Crystal  Space group  System  Functional  Result  measured
monoclinic CsCoPuCl6  #4  -  r2SCAN+U+rVV10  energy above hull 68 meV/atom; density 3.98 g/cm³; formation energy with spin-orbit coupling -1.896 eV/atom  -
thiospinel iron thiochromite  -  -  DFT-r2SCAN  volume 17.7 Å³ per atom  volume 17.85 Å³/atom (diffraction)
PtPd$_4$  I4/m, tetragonal  -  DFT-r2SCAN  spin wave stiffness 904 meV Å²; exchange stiffness 11 pJ/m  -
CuNdS$_2$  P2$_1$/c, monoclinic  substitutional Mn on the Cu site, in the growth that favours it most  r2SCAN with HSE06 band edges  formation energy with Fermi level in mid gap 0.73 eV  -